Computed values

At the hybrid DFT (HSE06) level, MgTe (space group F-43m, #216) shows a calculated largest energy gap near the Fermi level of 3.291 eV and a calculated HOMO-LUMO energy gap ΔEHL of 3.291 eV. In experiments on it, the band gap is 3.6 eV.

At the r2SCAN+rVV10 level, a neutral H interstitial in CsMnCl3 (space group Pm-3m) (30-atom cell) shows a calculated largest energy gap near the Fermi level of 1.675 eV and a calculated HOMO-LUMO energy gap ΔEHL of 1.675 eV.

According to AM05, AgBC4N4 (space group P-43m, #215) has a calculated largest energy gap near the Fermi level of 4.483 eV and a calculated HOMO-LUMO energy gap ΔEHL of 4.483 eV.

According to DFT (r2SCAN), substitutional Br on the O site (BrO) (next to 1 Te) in gamma-TeO2 (space group P212121, #19) (sublattice concentration 1/16) (remark: doubtful: two programs disagree under PBEsol) has a calculated largest energy gap near the Fermi level of 1.476 eV. Measurements on undoped TeO2 (amorphous) find an optical gap of 3.44 eV.

According to DFT (PBEsol), substitutional Se on the Zn site (SeZn) in spinel ZnGa2O4 (space group Fd-3m, #227) (25% Se substitution) (remark: doubtful) has a calculated largest energy gap near the Fermi level of 0.888 eV.

According to hybrid DFT (HSE06), substitutional P on the N site (PN) (site 4 of 6) in Sc2In3AlN6 (space group Pmm2, #25) (sublattice concentration 1/12) has a calculated largest energy gap near the Fermi level of 1.140 eV and a calculated HOMO-LUMO energy gap ΔEHL of 1.140 eV.

According to hybrid DFT (HSE06), the neutral Cl self-interstitial (Cl_i) in Cs3MnCl5 (space group I4/mcm, #140) (periodic cell with 36 atoms) (remark: doubtful) has a calculated largest energy gap near the Fermi level of 2.186 eV.

According to DD-r2SCANH, substitutional vanadium on the In site in In2Si2O7 (space group C2/m, #12) (sublattice concentration 1/6) has a calculated largest energy gap near the Fermi level of 5.610 eV, a calculated HOMO-LUMO energy gap ΔEHL of 5.610 eV, a cell spin magnetic moment of 2 μ_B and a highest spin magnetic moment among all atomic sites of 1.710 μ_B.